Sr3CaN2F2 [R-3m] / hybrid DFT (HSE06) / polycrystalline shear modulus in the Voigt-Reuss-Hill approximation 40.00 GPa / Young's modulus (Voigt–Reuss–Hill average) 98.89 GPa / highest zone-center phonon frequency of the computed cell 485.2 cm⁻¹ / VRH Poisson's ratio 0.236 / longitudinal acoustic velocity (polycrystalline average) 5.244 km s⁻¹ / transverse acoustic velocity vT in polycrystalline form 3.083 km s⁻¹
trigonal InCdGaF6 [No. 149] / PET-MAD-S 1.6 (machine-learned potential) / polycrystalline shear modulus in the Voigt-Reuss-Hill approximation 8.93 GPa / Young's modulus (Voigt–Reuss–Hill average) 24.76 GPa / elastic modulus C11 71.58 GPa / elastic modulus C12 53.67 GPa / elastic modulus C13 24.84 GPa / elastic modulus C33 30.77 GPa
monoclinic NaHTe [No. 5] / PET-OMAD-S (machine-learned potential) / polycrystalline shear modulus in the Voigt-Reuss-Hill approximation 2.20 GPa / Young's modulus (Voigt–Reuss–Hill average) 6.11 GPa / VRH Poisson's ratio 0.386 / longitudinal acoustic velocity (polycrystalline average) 2.051 km s⁻¹ / transverse acoustic velocity vT in polycrystalline form 0.883 km s⁻¹ / Debye temperature from elastic wave velocities 95.92 K
monoclinic Sr2La2O2S3 [No. 12] / DFT-PBEsol / polycrystalline shear modulus in the Voigt-Reuss-Hill approximation 26.99 GPa / Young's modulus (Voigt–Reuss–Hill average) 70.00 GPa / VRH Poisson's ratio 0.297 / longitudinal acoustic velocity (polycrystalline average) 4.619 km s⁻¹ / transverse acoustic velocity vT in polycrystalline form 2.484 km s⁻¹
monoclinic CuCdScS3 [No. 8] / SevenNet-l3i5 (machine-learned potential) / polycrystalline shear modulus in the Voigt-Reuss-Hill approximation 14.13 GPa / Young's modulus (Voigt–Reuss–Hill average) 39.28 GPa / VRH Poisson's ratio 0.390 / longitudinal acoustic velocity (polycrystalline average) 4.523 km s⁻¹ / transverse acoustic velocity vT in polycrystalline form 1.924 km s⁻¹ / Debye temperature from elastic wave velocities 227.7 K
orthorhombic W2IrRh [No. 25] / PET-OMat-S (machine-learned potential) / polycrystalline shear modulus in the Voigt-Reuss-Hill approximation 151.4 GPa / Young's modulus (Voigt–Reuss–Hill average) 387.7 GPa / VRH Poisson's ratio 0.281 / longitudinal acoustic velocity (polycrystalline average) 5.211 km s⁻¹ / transverse acoustic velocity vT in polycrystalline form 2.878 km s⁻¹ / Debye temperature from elastic wave velocities 386.7 K
orthorhombic La2Au2Zn4InGa [No. 21] / SevenNet-0 (machine-learned potential) / polycrystalline shear modulus in the Voigt-Reuss-Hill approximation 14.18 GPa / Young's modulus (Voigt–Reuss–Hill average) 40.10 GPa / highest zone-center phonon frequency of the computed cell 197.6 cm⁻¹ / VRH Poisson's ratio 0.414 / longitudinal acoustic velocity (polycrystalline average) 3.305 km s⁻¹ / transverse acoustic velocity vT in polycrystalline form 1.267 km s⁻¹
tetragonal Sc2InYN4 [No. 99] / PET-OMAD-S+D3(BJ) (machine-learned potential) / polycrystalline shear modulus in the Voigt-Reuss-Hill approximation 128.3 GPa / Young's modulus (Voigt–Reuss–Hill average) 314.8 GPa / elastic modulus C11 385.7 GPa / elastic modulus C12 91.24 GPa / elastic modulus C13 108.6 GPa / elastic modulus C33 341.0 GPa
rhombohedral CdGa2Se2 [No. 166] / PET-OMat-S (machine-learned potential) / polycrystalline shear modulus in the Voigt-Reuss-Hill approximation 7.59 GPa / Young's modulus (Voigt–Reuss–Hill average) 19.15 GPa / VRH Poisson's ratio 0.261
monoclinic AcInS2 [No. 11] / MACE-MPA-0+D3(BJ) (machine-learned potential) (remark: doubtful: it relaxed to a cell whose proportions differ from the given one's by over 8%) / polycrystalline shear modulus in the Voigt-Reuss-Hill approximation 27.04 GPa / Young's modulus (Voigt–Reuss–Hill average) 70.95 GPa / transverse acoustic velocity vT in polycrystalline form 1.989 km s⁻¹ / Debye temperature from elastic wave velocities 227.6 K
tetragonal LiSr2CuO4 [No. 123] / PET-OMat-S+D3(BJ) (machine-learned potential) / polycrystalline shear modulus in the Voigt-Reuss-Hill approximation 59.12 GPa / Young's modulus (Voigt–Reuss–Hill average) 148.0 GPa / elastic modulus C11 234.4 GPa / elastic modulus C12 49.80 GPa / elastic modulus C13 36.77 GPa / elastic modulus C33 186.8 GPa
tetragonal Mg4CuAl [No. 97] / PET-OMat-S (machine-learned potential) / polycrystalline shear modulus in the Voigt-Reuss-Hill approximation 17.49 GPa / Young's modulus (Voigt–Reuss–Hill average) 46.98 GPa / elastic modulus C11 63.10 GPa / elastic modulus C12 49.30 GPa / elastic modulus C13 33.80 GPa / elastic modulus C33 90.57 GPa
monoclinic CaFeS2O8 [No. 12] / DFT-PBEsol / polycrystalline shear modulus in the Voigt-Reuss-Hill approximation 32.53 GPa / Young's modulus (Voigt–Reuss–Hill average) 82.77 GPa / maximum atom-resolved spin moment 3.442 μB / VRH Poisson's ratio 0.272 / longitudinal acoustic velocity (polycrystalline average) 5.707 km s⁻¹ / transverse acoustic velocity vT in polycrystalline form 3.193 km s⁻¹
tetragonal MnCo2Al3 [No. 123] / PET-OMat-S (machine-learned potential) / polycrystalline shear modulus in the Voigt-Reuss-Hill approximation 89.31 GPa / Young's modulus (Voigt–Reuss–Hill average) 225.4 GPa / elastic modulus C11 279.4 GPa / elastic modulus C12 101.7 GPa / elastic modulus C13 130.4 GPa / elastic modulus C33 170.3 GPa
tetragonal Au2AgSn [No. 119] / MACE-MPA-0 (machine-learned potential) / polycrystalline shear modulus in the Voigt-Reuss-Hill approximation 9.13 GPa / Young's modulus (Voigt–Reuss–Hill average) 26.45 GPa / elastic modulus C11 96.52 GPa / elastic modulus C12 82.01 GPa / elastic modulus C13 78.82 GPa / elastic modulus C33 108.0 GPa
half-Heusler LiAlSi / PET-OMAD-S (machine-learned potential) / polycrystalline shear modulus in the Voigt-Reuss-Hill approximation 50.71 GPa / Young's modulus (Voigt–Reuss–Hill average) 121.4 GPa / elastic modulus C11 126.1 GPa / elastic modulus C12 37.24 GPa / elastic modulus C44 55.37 GPa / VRH Poisson's ratio 0.197
trigonal NaLiBe2As2 [No. 164] / MACE-MPA-0 (machine-learned potential) / polycrystalline shear modulus in the Voigt-Reuss-Hill approximation 36.91 GPa / Young's modulus (Voigt–Reuss–Hill average) 90.43 GPa / elastic modulus C11 156.7 GPa / elastic modulus C12 40.99 GPa / elastic modulus C13 23.74 GPa / elastic modulus C33 60.51 GPa
tetragonal CaZnAl6 [No. 123] / MACE-MPA-0 (machine-learned potential) / polycrystalline shear modulus in the Voigt-Reuss-Hill approximation 26.04 GPa / Young's modulus (Voigt–Reuss–Hill average) 67.93 GPa / elastic modulus C11 86.17 GPa / elastic modulus C12 29.57 GPa / elastic modulus C13 50.42 GPa / elastic modulus C33 97.26 GPa
tetragonal BaRhCoSb2 [No. 119] / PET-OMat-S (machine-learned potential) / polycrystalline shear modulus in the Voigt-Reuss-Hill approximation 17.53 GPa / Young's modulus (Voigt–Reuss–Hill average) 46.58 GPa / elastic modulus C11 96.37 GPa / elastic modulus C12 27.96 GPa / elastic modulus C13 41.89 GPa / elastic modulus C33 39.88 GPa
rhombohedral BeCd2Zn5Se8 [No. 160] / MACE-MPA-0 (machine-learned potential) / polycrystalline shear modulus in the Voigt-Reuss-Hill approximation 21.74 GPa / Young's modulus (Voigt–Reuss–Hill average) 57.53 GPa / elastic modulus C11 87.48 GPa / elastic modulus C12 39.03 GPa / elastic modulus C13 31.99 GPa / elastic modulus C33 106.8 GPa
tetragonal Rb2TeF4Br2 [No. 139] / SevenNet-l3i5 (machine-learned potential) / polycrystalline shear modulus in the Voigt-Reuss-Hill approximation 3.71 GPa / Young's modulus (Voigt–Reuss–Hill average) 10.17 GPa / elastic modulus C11 21.36 GPa / elastic modulus C12 6.63 GPa / elastic modulus C13 9.55 GPa / elastic modulus C33 22.59 GPa
orthorhombic magnesium titanium trioxide [No. 63] / MACE-MPA-0 (machine-learned potential) / polycrystalline shear modulus in the Voigt-Reuss-Hill approximation 57.02 GPa / Young's modulus (Voigt–Reuss–Hill average) 154.1 GPa / VRH Poisson's ratio 0.351 / longitudinal acoustic velocity (polycrystalline average) 7.866 km s⁻¹ / transverse acoustic velocity vT in polycrystalline form 3.764 km s⁻¹ / Debye temperature from elastic wave velocities 586.6 K; vs measured: MgTiO3 (R-3): Debye temperature = 687 K (from elastic constants, from the density and sound velocities measured by Liebermann); MgTiO3 (ilmenite structure, R-3): longitudinal speed of sound = 8.38 km/s (polycrystal), transverse speed of sound = 4.49 km/s (polycrystal)
cubic Na3SH [No. 221] / DFT (LDA) / polycrystalline shear modulus in the Voigt-Reuss-Hill approximation 26.91 GPa / Young's modulus (Voigt–Reuss–Hill average) 64.67 GPa / elastic modulus C11 77.01 GPa / elastic modulus C12 15.67 GPa / elastic modulus C44 24.66 GPa
tetragonal Pd5AgSe [No. 123] / PET-OMat-S (machine-learned potential) / polycrystalline shear modulus in the Voigt-Reuss-Hill approximation 36.31 GPa / Young's modulus (Voigt–Reuss–Hill average) 99.68 GPa / elastic modulus C11 166.4 GPa / elastic modulus C12 111.7 GPa / elastic modulus C13 113.1 GPa / elastic modulus C33 165.1 GPa